Calculated properties

SevenNet-0 (machine-learned potential) gives the ruthenium nickel germanide RuNi7Ge4 (P-3m1) a formation enthalpy of -0.29 eV atom⁻¹. DFT-LDA predicts that the indium tin sulfide In2SnS (I-42d) (remark: doubtful: it includes the strain energy of another functional's geometry) has a formation enthalpy of -0.22 eV atom⁻¹. DFT (PBEsol) gives the calcium iron nickel phosphide Ca2FeNi3P4 (P-4m2) (remark: not the ground state) a formation enthalpy of -0.87 eV atom⁻¹. r2SCAN meta-GGA predicts that Cd2PbSeTe2 (P3m1) has a formation enthalpy of -0.49 eV atom⁻¹. r2SCAN meta-GGA gives the lanthanum iron palladium germanide La2FePdGe4 (Amm2) (ferromagnetic configuration) a formation enthalpy of -0.72 eV atom⁻¹. MACE-MPA-0 (machine-learned potential) predicts that Zr4Si2CN (P-3m1) has a formation enthalpy of -0.95 eV atom⁻¹. RPA@r2SCAN gives SeSiV (P4/nmm) a formation enthalpy of -0.48 eV atom⁻¹. DFT (PBEsol) gives A15 V3Sn (Pm-3n) a formation enthalpy of -0.13 eV atom⁻¹. Experiment gives it a formation enthalpy of -66.9 kJ/mol (cubic, 298 K). r2SCAN+rVV10 predicts that the sodium ytterbium fluoride NaYbF3 (Pm-3m) has a formation enthalpy of -3.80 eV atom⁻¹. DFT (PBEsol) gives the barium cadmium copper oxide BaCdCu4O6 (Pmm2) a formation enthalpy of -1.02 eV atom⁻¹. DFT (PBEsol) gives the silver silicide Ag2Si3 (P63/mmc) a formation enthalpy of 0.34 eV atom⁻¹. HSE06 hybrid DFT gives the sodium silver aluminum hydride NaAg2AlH6 (Fm-3m) a formation enthalpy of 0.35 eV atom⁻¹. DFT (PBEsol) gives AuO6Sb3 (P2/m) (remark: doubtful) a formation enthalpy of -0.98 eV atom⁻¹. DFT (PBEsol) predicts that CsCl-type CuZr has a formation enthalpy of -0.11 eV atom⁻¹. HSE06 hybrid DFT gives the mercury tungsten oxide HgWO4 (I41/a) a formation enthalpy of -1.47 eV atom⁻¹. As measured, HgWO4 (C2/c) has a formation enthalpy of -937 kJ/mol (298 K). OFR2 gives the zirconium rhodium arsenide ZrRhAs (P4/nmm) a formation enthalpy of -0.51 eV atom⁻¹. DFT (PBEsol) gives Sc2IrCo intermetallic (I41/amd) a formation enthalpy of -0.69 eV atom⁻¹. RPA@r2SCAN gives CuInSn intermetallic (F-43m) a formation enthalpy of -0.02 eV atom⁻¹. rVV10 gives the hafnium niobium telluride Hf2NbTe6 (C2/m) a formation enthalpy of -0.59 eV atom⁻¹. RPA@PBEsol predicts that Nb2MoNi intermetallic (P4/mmm) (remark: doubtful: it includes the strain energy of another functional's geometry) has a formation enthalpy of -0.07 eV atom⁻¹. r2SCAN+D3(BJ) gives TaMo3S7Te (P3m1) a formation enthalpy of -0.98 eV atom⁻¹. optB88-vdW predicts that AsS (P-3m1) (remark: doubtful: it includes the strain energy of another functional's geometry) has a formation enthalpy of -0.17 eV atom⁻¹. Experiment gives AsS (P21/c) a formation enthalpy of -34.5 kJ/mol (at 298 K, by fluorine bomb calorimetry). PET-OMat-S (machine-learned potential) gives the silver gold tin antimonide Ag5Au2SnSb (Imm2) a formation enthalpy of 0.03 eV atom⁻¹. SG4 predicts that MoNbS2Se2 (R3m) (remark: doubtful: it includes the strain energy of another functional's geometry) has a formation enthalpy of -0.90 eV atom⁻¹.